compound, symmetry, system, theory, result, measured
Na2Sr2Ir2O9, P321, -, r²SCAN, maximum local moment m_max 0.96 μB; J_s 0.00 T; energy advantage of parallel spin alignment over the best alternative arrangement -156 meV per magnetic atom, -
V2OSe2, #139, -, r²SCAN+rVV10, calculated band gap E_g 0.00 eV, -
KMn2F6, #8, -, r²SCAN+U, maximum local moment m_max 4.07 μB; J_s 0.70 T; energy advantage of parallel spin alignment over the best alternative arrangement 17 meV per magnetic atom, -
Cs5GdS4, #112, -, PBE, atomic volume 45.0 Å^3/atom, -
Zr2ZnGa7, #71, -, PBE, atomic volume 17.9 Å^3/atom, -
GdAuBi, #194, -, r²SCAN, G 27 GPa; Young modulus 72 GPa, -
MnCrO2(OH)2, Pc, -, r²SCAN+U, magnetic moment 0.00 Bohr magnetons per atom, -
cubic Ag2O, Pn-3m, -, PBE, bulk modulus K 70 GPa, -
TaRuB, #51, -, r²SCAN, calculated density 13.41 g/cc; energy relative to competing phases 15 meV atom⁻¹; E_coh 7.48 eV/atom; electronic DOS g(E_F) 0.53 per eV per atom, -
beta-Dy2B4O9, -, -, HSE06, atomic volume 9.2 Å^3/atom, -
layered LiFeO2, R-3m, -, r²SCAN+U, G 79.2 GPa; Young modulus 198 GPa, -
NiTcO3, #161, -, HSE06, calculated band gap E_g 2.79 eV, -
BaWO4, #121, -, PBE, calculated density 5.50 g/cc; energy relative to competing phases 56 meV atom⁻¹; E_coh 6.42 eV/atom, "BaWO4 (tetragonal, I41/a): density = 6.35 g/cm³"
orthorhombic YFeO3, #62, transition: Néel, "r²SCAN linear response, Monte Carlo", linear-response Néel temperature T_N 609 K, "Néel temperature = 650 K (orthorhombic perovskite, polycrystal, neutron diffraction)"
Na2TiO3, Cc, -, HSE06, calculated smallest valence-to-conduction band separation at the same k-point 5.67 eV; calculated density 2.65 g/cc; energy relative to competing phases 59 meV atom⁻¹, Na2TiO3 (phase not stated): density = 3.19 g/cm³
PbBrCl, #62, -, DD-RSH-CAM with spin-orbit coupling, calculated band gap E_g 4.31 eV, -
Th(SO4)(SeO3), #31, -, r²SCAN, E_form -2.10 eV/atom, -
(Se8)(SCl2)2, #1, -, r²SCAN+rVV10, atomic volume 28.3 Å^3/atom, -
Mg(ClO4)2·4H2O, C2/m, -, G0W0@r²SCAN, lowest direct QP gap from one-shot GW starting from r2SCAN 9.83 eV; lowest direct bandgap relative to the fundamental bandgap (one-shot GW from r2SCAN) 0.05 eV, -
CoB, #166, -, r²SCAN, atomic volume 8.3 Å^3/atom, CoB (Pnma): volume = 7.86 Å³/atom (diffraction)
Y2NF2, #164, -, r²SCAN+rVV10, calculated density 5.51 g/cc; energy relative to competing phases 97 meV atom⁻¹; E_coh 6.19 eV/atom; electronic DOS g(E_F) 0.24 per eV per atom, -
Nb3S4, #176, -, r²SCAN+rVV10, calculated density 5.01 g/cc; energy relative to competing phases -52 meV atom⁻¹; E_coh 5.97 eV/atom; electronic DOS g(E_F) 0.46 per eV per atom, -
LiCaBO3, #2, -, "diffusion Monte Carlo on cohesion (with LDA's fixed nodes, against r²SCAN)", DMC correction to E_coh -0.07 eV/atom, -
Rb2Pd, #225, -, PBE, calculated density 3.31 g/cc; E_coh 1.65 eV/atom, -
Na2BaP4O12, #125, -, r²SCAN, calculated density 3.22 g/cc; energy relative to competing phases 11 meV atom⁻¹; E_coh 5.28 eV/atom, -
scacchite (MnCl2), #166, -, r²SCAN+rVV10, calculated density 3.10 g/cc; energy relative to competing phases -411 meV atom⁻¹; E_coh 3.70 eV/atom, "density = 2.977 g/cm³ (scacchite, given as specific gravity), cohesive energy = 240.4 kcal/mol"
B7C10N3, #115, -, r²SCAN, E_form -0.21 eV/atom, -
Zr2N2Se, #194, -, r²SCAN, calculated density 6.27 g/cc; energy relative to competing phases -155 meV atom⁻¹; E_coh 6.59 eV/atom, -
LiLuSi2O6, C2/c, -, PBE, calculated density 4.57 g/cc; energy relative to competing phases 25 meV atom⁻¹; E_coh 6.27 eV/atom, -
MnRuO3, #2, -, r²SCAN+rVV10, calculated density 6.58 g/cc; energy relative to competing phases 76 meV atom⁻¹; E_coh 5.29 eV/atom, -
Rb2CoPtCl6, #123, -, r²SCAN+U+rVV10, calculated density 4.44 g/cc; energy relative to competing phases 109 meV atom⁻¹, -
MnInO3, #146, -, r²SCAN+U, magnetic moment 0.80 Bohr magnetons per atom, -